{"formula": "Rh3TiCa2", "sg": "R-3m", "case": "biaxially strained by +1.2% in the (11-20) plane", "xc": "PBEsol", "volume [A^3/atom]": 18}
{"formula": "In3N2Sb", "sg": "P31m", "xc": "PBEsol", "volume [A^3/atom]": 21}
{"formula": "TiRuNi3In3", "sg": "Amm2", "xc": "OFR2", "remark": "doubtful: it includes the strain energy of another functional's geometry", "heat of formation [eV atom⁻¹]": -0.2}
{"formula": "V2MgO5", "sg": "Cmcm", "case": "under uniaxial strain of -1.2% in the [001] direction", "xc": "r2SCAN", "lattice parameter a [Å]": 3.690, "lattice parameter b [Å]": 10.02, "lattice parameter c [Å]": 10.86, "density ρ [g cm⁻³]": 3.409, "mean distance to the closest neighbouring atom [Å]": 1.802, "minimum first-shell distance around O [Å]": 1.633, "experiment": "V2MgO5 (Cmcm): a = 3.692 Å (X-ray diffraction, on the paper's own axes)"}
{"formula": "ordered ZrSe1.6Te0.4", "sg": "P3m1", "case": "biaxially strained by -3% in the (0001) plane", "xc": "rev-vdW-DF2", "calculated band-gap energy [eV]": 0.0}
{"formula": "CuFeTa2", "sg": "P4/mmm", "xc": "PBEsol", "electronic DOS in a window of about ±0.2 eV centered on the Fermi energy [states/eV per atom]": 0.661, "avg. Fermi velocity vF [10⁵ m/s]": 3.007, "spin polarisation in the vicinity of the Fermi level [%]": 42.04, "Hill-averaged shear modulus GH [GPa]": 47.05, "Hill Young's modulus EH [GPa]": 131.8, "C11 [GPa]": 282.7}
{"formula": "CaPt4Ag", "sg": "F-43m", "xc": "PBEsol", "remark": "doubtful", "electronic DOS in a window of about ±0.2 eV centered on the Fermi energy [states/eV per atom]": 0.536}
{"formula": "TaW7", "sg": "P4/mmm", "xc": "HSE03", "electronic DOS in a window of about ±0.2 eV centered on the Fermi energy [states/eV per atom]": 0.288}